Neutral P on the In site (P(In)) (next to 4 As) in In₂Ga₅P₂As₅ (space group Imm2) (28-atom supercell, referenced to the pure elements) was studied in r²SCAN+SOC (remark: doubtful: it includes the strain energy of another functional's geometry), where its defect formation energy equals 2.42 eV.
Within HISS, ZnMoO₄ (space group P2/c) is found to have a calculated largest energy gap near the Fermi level of 4.502 eV and a calculated energy of the lowest unoccupied state relative to the highest occupied state of 4.502 eV. In the lab, it shows an optical gap of 3.17 eV (at an unstated temperature, by optical absorption, on a powder of microcrystals).
A Li substitutional on Pt (Li(Pt)) in L12 MnPt₃ (space group Pm-3m) (1-in-24 replacement) was studied in DFT-r2SCAN (remark: doubtful: it includes the strain energy of another functional's geometry), where its substitution energy equals -0.32 eV.
Within WC, Ta substituting for Nb in NbW2Mo (space group Fm-3m) (6.25% Ta) is found to have a density of states N(E) averaged over approximately E_F ± 0.4 eV of 0.541 states/eV per atom.
Within DFT-PBEsol, BaPd₂Al (space group Pmmn) is found to have a cell volume per atom of 23.3 Å³/atom.
Within PET-OMat-S (machine-learned potential), Zr2NiGeSi (space group C2/m) is found to have an isotropic shear modulus μ (Hill approximation) of 82.27 GPa, an E_VRH of 207.7 GPa, a Poisson's ratio (Voigt–Reuss–Hill average) of 0.262, a longitudinal acoustic velocity (polycrystalline average) of 6.097 km/s, a polycrystalline transverse sound velocity of 3.460 km/s and a Debye temperature from elastic constants of 449.7 K.
A neutral Mo-on-Co antisite (site 2 of 2) in Mo2Ru3Co3 (space group Amm2) (32-atom cell) was studied in DFT-r2SCAN, where its average outward movement of the atoms coordinating the defect site equals 0.045 angstrom and its displacement d_max of the most displaced host atom equals 0.062 angstrom.
A Co substitutional on Ru (Co(Ru)) (14-fold site) in NbRu₂RhAl₂ (space group P4mm) (1-in-8 replacement) was studied in HSEsol, where its density of states N(E) averaged over approximately E_F ± 0.4 eV equals 0.346 states/eV per atom.
Within MS2, a Te substitutional on Br (Te(Br)) (5-fold site) in CsBeBr₃ (space group C2/m) (1-in-24 replacement) is found to have a net μ_spin per cell of 1 Bohr magnetons and a largest on-site spin moment of 0.449 Bohr magnetons.
Within DFT-HSE06, a Ge substitutional on As (Ge(As)) (site 1 of 5) in Ga₃Al₄P₂As₅ (space group R3m) (1-in-15 replacement) (remark: doubtful: it includes the strain energy of another functional's geometry) is found to have a substitution energy of 1.71 eV.
The (010) surface plane of SrCa₅O₆ (space group C2/m) (15.4 Å thick) was studied in r²SCAN+D3(BJ)-ATM (remark: doubtful: it includes the strain energy of another functional's geometry), where its γ_surf equals 1.91 J/m².
Within DFT-r2SCAN, the (100) surface plane of PdAu₄Ag₃ (space group I4/mmm) (10.1 Å thick) is found to have a γ_surf of 1.11 J/m².
KCO (space group I4/mmm) was studied in DFT-PBEsol, where its calculated E_g equals 2.37 eV.
Ta2Ru5As (space group Pbam) was studied in DFT-r2SCAN, where its cell volume per atom equals 14.5 Å³/atom.
The (110) surface plane of Ta₄VMo (space group P4/mmm) (9.0 Å thick) was studied in DFT-PBEsol (remark: doubtful), where its density of states N(E) averaged over approximately E_F ± 0.2 eV equals 1.065 states/eV per atom.
Within rev-vdW-DF2, the (100) surface of Ca4Pd2N (space group I4/mmm) (7.0 Å film) (remark: doubtful: the k-mesh, or the interpolation on it, may be too coarse) is found to have a density of states N(E) averaged over approximately E_F ± 0.2 eV of 0.360 states/eV per atom.